At the DFT (PBEsol) level, tetragonal Ir$_{8}$Li$_{3}$ZnGe$_{4}$ (I4/mmm, tetragonal) (cell parameters taken from Co$_{8}$Li$_{3}$ZnGe$_{4}$) shows a bulk elastic modulus of 449 GPa.
At the r2SCAN+rVV10 level, tetragonal HfPdAu (I4mm, tetragonal) (cell parameters taken from HfPdCu) shows an electronic DOS in a window of about ±0.2 eV centered on the Fermi energy of 0.311 states/eV per atom and an average electron speed at the Fermi level of 6.262 10⁵ m/s.
At the MVS level, cubic Cu$_{3}$SbS$_{4}$ (P$\bar{4}$3m, cubic) shows an electronic DOS in a window of about ±0.2 eV centered on the Fermi energy of 0.310 states/eV per atom.
At the HLE17 level, tetragonal Na$_{2}$ZnGeTe$_{4}$ (I$\bar{4}$, tetragonal) shows a calculated smallest valence-to-conduction band gap at the same k-point of 1.613 eV.
At the BKS (force field) level, moganite (silica) (-1.5% strain applied along the [100] axis) shows a mean atomic volume of 12.0 Å³ per atom. As measured, unstrained SiO2 (C2/c) has a volume of 12.67 Å³/atom (298 K, diffraction).
According to HSE06 hybrid DFT, monoclinic La$_{3}$Ag$_{2}$NiGa$_{2}$Sn (Cm, monoclinic) (remark: doubtful: it includes the strain energy of another functional's geometry) has an enthalpy of formation of -0.54 eV atom⁻¹.
According to WC, Ni2SSe (I-4m2) has a mean atomic volume of 17.0 Å³ per atom.
According to HSE06@PBE, monoclinic MgZnMo$_{2}$O$_{8}$ (P2, monoclinic) has a calculated smallest valence-to-conduction band gap at the same k-point of 4.238 eV.
According to r2SCAN meta-GGA, tetragonal Y$_{2}$Co$_{2}$O$_{5}$ (P4$_{2}$/m, tetragonal) has a mean atomic volume of 11.5 Å³ per atom.
According to DFT (PBEsol), orthorhombic BaZn$_{2}$O$_{3}$ (Immm, orthorhombic) has a calculated band-gap energy of 1.51 eV.
At the DFT-LDA level, tetragonal MnCoHfSi$_{2}$ (I$\bar{4}$m2, tetragonal) shows a mean atomic volume of 13.1 Å³ per atom.
According to PET-OMat-S (machine-learned potential), orthorhombic Mn$_{2}$Rh$_{4}$NiPd (Cmmm, orthorhombic) has a mean atomic volume of 13.6 Å³ per atom.
According to r2SCAN meta-GGA, monoclinic Sn$_{9}$Ge$_{3}$Si$_{8}$ (C2, monoclinic) (-1% strain applied along the [001] axis) has a strain energy of 0.703 meV/atom and a uniaxial stress σ (positive in tension) of -0.784 GPa.
According to DFT-LDA, hexagonal La$_{3}$Pt$_{2}$AuIn$_{3}$ (P$\bar{6}$2m, hexagonal) has an electronic DOS in a window of about ±0.2 eV centered on the Fermi energy of 0.659 states/eV per atom.
At the DFT (PBEsol) level, tetragonal Ti$_{4}$CoRh (P4/mmm, tetragonal) shows a mean atomic volume of 14.3 Å³ per atom.
According to r2SCAN meta-GGA, tetragonal ZrMn$_{2}$Cu$_{3}$ (P4/mmm, tetragonal) (cell parameters taken from ZrMn$_{2}$Zn$_{3}$) has a magnetic moment per atom of 0.14 μ_B/atom.